formula	case	method	atomic volume [Å^3/atom]	observed
h-BN-type MgO	at 8 GPa	PET-OMat-S (machine-learned potential)	10.8	MgO (Fm-3m) at ambient pressure: volume 9.34 Å³/atom (diffraction)